compound, space group, system, theory, remark, result, experiment
ordered InAs₀.₅P₀.₅, "Cm, #8", -, r²SCAN, -, energy relative to the Cm ordering 1.124 meV atom⁻¹, -
Ru5 W2, "R3̄m, #166", "+2.4% biaxial strain in the (0001) plane, other dimensions held", GGA-PBEsol, -, density of states N(E) averaged over approximately EF ± 0.2 eV 1.174 states/eV per atom; energy relative to the unstrained structure 36.26 meV atom⁻¹; average in-plane stress (σxx + σyy)/2 (tensile > 0) 15.96 GPa, -
Ta4Mo3W, P4/mmm, -, PET-OMAD-S (machine-learned potential), -, volume per atom 16.4 Å^3/atom, -
BaCrO4, I41/a, at 10 GPa, B1WC, -, computed minimum direct band gap 4.080 eV, "BaCrO4 (Pnma) at ambient pressure: band gap = 2.63 eV (powder, UV-visible diffuse reflectance)"
NaIn4I5, R-3m, -, HSE, doubtful: two programs disagree under PBEsol, c-axis lattice parameter 60.80 Å, -
LaIBr, P21/m, -, HSE06+D3(BJ), -, density of states N(E) averaged over approximately EF ± 0.2 eV 0.479 states/eV per atom, -
Ba3Cr2O8, R-3m, +1.5% biaxial strain in the (10-10) plane, r²SCAN, doubtful: the gap is so narrow that the bands may be crossed or inverted, computed band gap Eg 0.12 eV, -
Ca1 Co2 Ge2, "I4/mmm, #139", -, PBEsol+DMFT, -, largest long-lived d-shell local moment in the paramagnetic state 0.112 Bohr magnetons; maximum short-time (τ = 0) d-shell moment 1.387 Bohr magnetons; mass enhancement m*/m 1.282, -
CuGe4Se3Te2, I4mm, at 1 GPa, r²SCAN+rVV10, -, density of states N(E) averaged over approximately EF ± 0.2 eV 0.373 states/eV per atom, -
In8As7Sb, R3, "+3% uniaxial strain along [11-20], other dimensions held", GGA-PBEsol, -, energy relative to the unstrained structure 6.145 meV atom⁻¹; longitudinal stress in uniaxial tension (+) or compression (−) 2.455 GPa, -
Cd1 Cu7, "Fm3̄m, #225", "+1.5% uniaxial strain along [001], other dimensions held", GGA-PBEsol, -, computed band gap Eg 0.00 eV, -
TiNi5Cu2, I4/mmm, -0.8% biaxial strain in the (001) plane, GGA-PBEsol, -, energy relative to the unstrained structure 0.968 meV atom⁻¹; average in-plane stress (σxx + σyy)/2 (tensile > 0) -1.587 GPa, -
CrTi2HfC2N2, Cm, Cm order with 42% unlike pairs, r²SCAN, -, ΔEf -1.26 eV atom⁻¹, -
low-temperature orthorhombic La₂CuO₄, -, -, GGA-PBEsol, -, unit-cell parameter a 5.261 Å; unit cell dimension b 13.00 Å; c-axis lattice parameter 5.466 Å; density 7.204 g cm⁻³; nearest-neighbor distance averaged over all atoms 2.137 Å, "a = 3.807, c = 13.17 Å (distorted K2NiF4 type, pseudo-tetragonal cell, on the paper's own axes), density = 7.03 g/cm³ (single crystal, annealed in N2)"
Co4 Cu1 Pt1, "P6̄, #174", -, PET-OMat-S (machine-learned potential), -, softest optical mode frequency at q = 0 (negative if unstable) 131.2 cm-1, -
Al1 Rb1 S2, "P4₂/m, #84", -, HSE06+BSE, -, R at 589 nm 9.170 %; real part of the complex refractive index at 589 nm 1.869, -